| formula | symmetry | system | functional | remark | result | experimental value |
|---|---|---|---|---|---|---|
| β-Ca3Al2N4 | - | (100) surface plane | DFT-r2SCAN | may be polar | γ_surf 1.68 J m-2 | - |
| orthorhombic germanium(II) sulfide | No. 62 | - | rev-vdW-DF2 | - | volume 20.9 Å^3/atom | volume 20.48 Å³/atom (diffraction) |
| SrGa2As2 | No. 10 | - | DFT-HSE06 | - | calculated minimum direct band gap 0.83 eV; calculated band gap with SOC 0.82 eV | - |
| NdFe4Co | P-6m2 | (21-30) surface | DFT-r2SCAN | - | γ_surf 1.88 J m-2 | - |